## HfNbV2N4 [P3m1]
DFT (PBEsol) results
c44: 149.8 GPa
isotropic Poisson ratio (VRH): 0.258
v_L (polycrystal): 7.786 km/s
polycrystalline transverse sound velocity: 4.444 km/s
Debye temperature from elastic constants: 690.5 K

## Ca2Zn2O2SeTe [P3m1]
DFT (PBEsol) results
directional harmonic mean hole mass ⟨1/m_h*⟩⁻¹: 0.292 m0
Voigt–Reuss–Hill shear modulus: 28.87 GPa
E_VRH: 74.75 GPa
c11: 114.7 GPa
c12: 50.19 GPa

## Rb2SeBr4I2 [C2/m]
evGW0@r2SCAN results
theoretical E_g^dir: 3.265 eV

## Li2CdCl2Br2 [Cmmm]
PBEsol+D3(BJ) results
cell volume per atom: 20.8 Å^3/atom

## powellite (CaMoO4), (001) in-plane biaxial strain of +2%
optB86b-vdW+U results
cell volume per atom: 13.3 Å^3/atom
experiment: unstrained CaMoO4 (I41/a): volume = 12.98 Å³/atom (diffraction)

## SnPbAuI7 [P1]
DFT (r2SCAN) results
maximum zone-centre vibrational frequency of the computational cell: 185.9 cm-1
energy relative to the composition-weighted average of Pb2AuI7 and Sn2AuI7 in their P-1 forms: -0.434 meV per atom

## BaCu2P4 [Fddd]
DFT (r2SCAN) results
lowest optical phonon frequency at Γ (imaginary shown as negative): 15.31 cm-1

## Y4SeS5 [Cm]
DFT (PBEsol) results
directional harmonic mean hole mass ⟨1/m_h*⟩⁻¹: 0.605 m0
Voigt–Reuss–Hill shear modulus: 32.16 GPa
E_VRH: 79.51 GPa
maximum zone-centre vibrational frequency of the computational cell: 303.2 cm-1
energy relative to the composition-weighted average of Y2Se3 and Y2S3 in their C2/m forms: -1.895 meV per atom
isotropic Poisson ratio (VRH): 0.236

## W2Ru3Al3 [P-6m2]
PET-OMat-S (machine-learned potential) results
remark: without LO-TO splitting
top zone-centre optical mode: 377 cm-1

## SnSiO4 [I-4], P = 2.5 GPa
DD-RSH-CAM results
theoretical band gap: 7.65 eV

## ZrTiTe4 [C2/m], P = 2 GPa
r2SCAN+D3(BJ) results
cell volume per atom: 27.3 Å^3/atom

## Mg3Cu2Pb [P4/mmm]
WC results
D(E) averaged from about 0.2 eV below to about 0.2 eV above E_F: 0.318 states/eV per atom

## InBiS2 [C2/m]
hybrid DFT (HSE06) results
D(E) averaged from about 0.4 eV below to about 0.4 eV above E_F: 0.123 states/eV per atom

## Sc5Co4Ni [P4/mmm], uniaxial [100] strain of +1.6%
DFT (PBEsol) results
magnetic moment per atom: 0.08 μ_B/atom

## SrCa2As2 [P-3m1]
SevenNet-l3i5 (machine-learned potential) results
Voigt–Reuss–Hill shear modulus: 17.89 GPa
E_VRH: 46.21 GPa
c11: 62.83 GPa
c12: 33.23 GPa
c13: 26.04 GPa
c33: 44.12 GPa

## Ta3W2Cu [P4/mmm]
DFT (PBEsol) results
remark: without LO-TO splitting
top zone-centre optical mode: 189 cm-1

## Li6AsO5I [F-43m]
vdW-DF2 results
formation energy: -2.06 eV per atom

## Hf2VS2Se3Te [Cm]
optPBE-vdW results
D(E) averaged from about 0.4 eV below to about 0.4 eV above E_F: 0.411 states/eV per atom
DOS spin polarization near E_F: 42.74 %
maximum spin magnetic moment on a single atom: 1.181 μ_B
energy relative to the composition-weighted average of Hf3S2Se3Te and V3S2Se3Te in their Cm forms: 39.61 meV per atom

## MgVSi [P4/nmm], P = 4 GPa
DFT (PBEsol) results
cell volume per atom: 15.4 Å^3/atom

## Nb2VMo [Fm-3m]
DFT (r2SCAN) results
cell volume per atom: 16.2 Å^3/atom

## NbTa2Ru3 [Cmmm]
DFT (r2SCAN) results
formation energy: -0.25 eV per atom

## SnB2ZrS3O3 [P1], on the lattice of PbB2ZrS3O3
DFT (r2SCAN) results
lowest optical phonon frequency at Γ (imaginary shown as negative): 66.29 cm-1
average ε_∞: 5.536
n_avg (long-wavelength limit, mean over directions): 2.353

## HfSi4C5 [Cm]
DFT-LDA results
D(E) averaged from about 0.2 eV below to about 0.2 eV above E_F: 0.259 states/eV per atom

## MgCu2In2S5 [Cm]
M06-2X results
theoretical band gap: 4.13 eV

## wurtzite CdSe [P63mc], -1% uniaxial strain along [1-100]
M05-2X results
theoretical band gap: 3.81 eV
experiment: unstrained CdSe (hexagonal, P63mc): band gap = 1.74 eV

## Ir2Bi2SeS [P21]
hybrid DFT (HSE06) results
average distance d_avg from Se to the 4 nearest atoms: 2.567 Å
average distance d_avg from S to the 4 nearest atoms: 2.516 Å

## SrPtSi3 [I4mm]
AM05 results
D(E) averaged from about 0.2 eV below to about 0.2 eV above E_F: 0.298 states/eV per atom

## PtPdAgIn [Pmmm]
SCAN results
D(E) averaged from about 0.2 eV below to about 0.2 eV above E_F: 0.220 states/eV per atom
mean Fermi speed: 6.256 10⁵ m/s

## Ba2Ag2S3O [Fmmm]
DFT (r2SCAN) results
formation energy: -1.26 eV per atom

## KNa2BiBr6 [R3], (0001) in-plane biaxial strain of +1.6%
hybrid DFT (HSE06) results
theoretical band gap: 4.47 eV

## YAl3O6 [R3], ε = +2.25% along [0001], all other strain components zero
hybrid DFT (HSE06) results
theoretical E_g^dir: 6.981 eV
strain energy: 4.810 meV per atom
tension-positive uniaxial stress: 7.067 GPa

## K4IBrCl2F4 [Amm2], -4.5% (001) biaxial strain, out-of-plane dimension fixed
DFT (PBEsol) results
total (electronic + ionic) dielectric constant: 7.1